[DFT-PBEsol] CrZnO2 (R-3m), on the lattice of MoZnO2: magnetic moment = 0.59 μB per atom
[DFT-PBEsol] Nb₅Mo₄Fe (#123): magnetic moment = 0.08 μB per atom
[AM05] CoNi2Ga (P4/mmm): magnetic moment = 0.44 μB per atom
[DFT-r2SCAN] PrAgAl₃ (#107), +0.75% biaxial strain in the (100) plane: magnetic moment = 0.48 μB per atom
[DFT-r2SCAN] Fe3Si (Fm-3m), -4.5% uniaxial strain along [111]: magnetic moment = 1.59 μB per atom; vs experimental value: unstrained Fe3Si (Fm-3m): saturation moment per atom = 1.2 μB (saturation magnetization)
[BEEF-vdW] MnFeIr₂Co₂Ga₂ (#115): magnetic moment = 1.14 μB per atom
[HISS] Cd2FeHgTe4 (Pmm2), +2.25% uniaxial strain along [010], other dimensions held: magnetic moment = 0.00 μB per atom
[HSE12] Cr₂PdCu (#123) (remark: doubtful: it relaxed to a cell whose proportions differ from the given one's by over 8%): magnetic moment = 0.00 μB per atom
[DFT-r2SCAN] MnCo2Ge (Fm-3m), -1% biaxial strain in the (111) plane: magnetic moment = 1.25 μB per atom; vs experimental value: unstrained MnCo2Ge (Fm-3m): saturation moment per atom = 1.232 μB
[MS1] Y2MnNi4As3 (P-4m2): magnetic moment = 0.40 μB per atom
[DFT-PBEsol] Co₄AgTi₅ (#123) (remark: doubtful): magnetic moment = 0.32 μB per atom
[WC] LiLa₂RuO₆ (#14): magnetic moment = 0.30 μB per atom
[r2SCAN+rVV10] VOF (vanadium(III) oxyfluoride) (#92): magnetic moment = 0.67 μB per atom
[DFT-HSE06] FePdSb (#129): magnetic moment = 1.08 μB per atom
[BEEF-vdW] Mn₃Fe₂Co (#8): magnetic moment = 1.62 μB per atom
[DFT-PBEsol] MnGa4 (Im-3m), +1.5% shear strain between [110] and [001] (remark: not the ground state): magnetic moment = 0.11 μB per atom